First-principles data

trigonal TiWSSe3 in P3m1, -3% biaxial strain in the (0001) plane; GFN1-xTB (tight binding) (remark: doubtful: the gap is so narrow that the bands may be crossed or inverted); calculated smallest direct gap: 0.321 eV
CdCl2 in R-3m; HSEsol; calculated smallest direct gap: 4.870 eV [measured: band gap 6.4 eV (single crystal, near-normal-incidence reflectance)]
MoSeTe, sheet; HSE03 (remark: doubtful: the step to a band edge, which was taken from another method's bands, may not hold here); calculated smallest direct gap: 0.397 eV
Na3Li3Sb2 in P3m1, on the lattice of Na3Li3As2; revPBE; calculated smallest direct gap: 1.366 eV
wurtzite AlAs; GW (G0W0@LDA); calculated smallest direct gap: 2.231 eV [measured: AlAs (F-43m): smallest direct gap 3.0 eV (300 K)]
HfSSe in P3m1, +6.75% shear strain between [1-100] and [0001]; rev-vdW-DF2; calculated smallest direct gap: 1.501 eV
monoclinic GeSiN2O in Cc, +1.5% biaxial strain in the (001) plane, other dimensions held; HSE06@PBE; calculated smallest direct gap: 5.141 eV
cubic CsPbBr3 in Pm-3m; GLLB-SC; calculated smallest direct gap: 2.738 eV
CdGa2O4 in Cc; HSE06@PBE; calculated smallest direct gap: 2.708 eV [measured: CdGa2O4 (Fd-3m): band gap 3.5 eV (powder, diffuse reflectance)]
tetragonal PbCsCl2Br in P4/mmm, +2.4% biaxial strain in the (100) plane, other dimensions held; PBE0; calculated smallest direct gap: 3.547 eV [measured: unstrained PbCsCl2Br (alloy, Pnma): band gap 2.88 eV]
monoclinic In2Cd3SiO8 in Cm; LAK; calculated smallest direct gap: 0.526 eV
monoclinic Al2B3N3P2 in Cm, at 15 GPa; HSE03; calculated smallest direct gap: 2.043 eV
rock-salt PbSe; PW91; calculated smallest direct gap: 0.263 eV [measured: smallest direct gap 0.29 eV (rocksalt, 300 K, direct)]
tetragonal BiOCl, +1.5% uniaxial strain along [110]; PBE+D3(BJ); calculated smallest direct gap: 2.810 eV [measured: unstrained BiOCl (P4/nmm): smallest direct gap 3.5 eV (298 K, optical absorption)]
cubic SnO2 in Fd-3m; DFT-r2SCAN; calculated smallest direct gap: 2.149 eV [measured: SnO2 (rutile, P42/mnm): band gap 3.54 eV (298 K, direct)]
rutile HfO2 in P4_2/mnm; GW (G0W0@PBE); calculated smallest direct gap: 5.656 eV [measured: HfO2 (phase not stated): smallest direct gap 5.9 eV]
2H β-GaSe; GW (G0W0@PBE); calculated smallest direct gap: 1.785 eV [measured: smallest direct gap 1.97 eV (powder, diffuse reflectance)]
lithium niobate-type ZnGeO3; DFT (LDA); calculated smallest direct gap: 1.302 eV
wolframite-type TaScO4 in P2/c, +3% uniaxial strain along [001], other dimensions held; GLLB-SC; calculated smallest direct gap: 6.612 eV
tetragonal ordered Ge0.1Si0.9 in I-4, on the lattice of SnSi9; HSE06@PBE; calculated smallest direct gap: 1.880 eV
cubic perovskite AlLaO3; revPBE+D3; calculated smallest direct gap: 3.685 eV [measured: AlLaO3 (R-3c): band gap 5.6 eV (single crystal, optical measurement)]
hexagonal LuBe2N2Cl in P-6m2; DFT-PBE; calculated smallest direct gap: 1.651 eV
triclinic ordered InSe0.25S0.75 in P1, +1.5% biaxial strain in the (001) plane; HSE06@PBE; calculated smallest direct gap: 2.142 eV
tetragonal NbYO4 in P-4m2, at 6 GPa; GW (G0W0@PBE); calculated smallest direct gap: 3.419 eV [measured: NbYO4 (C2/c) at ambient pressure: optical gap 4.4 eV (luminescence excitation spectrum)]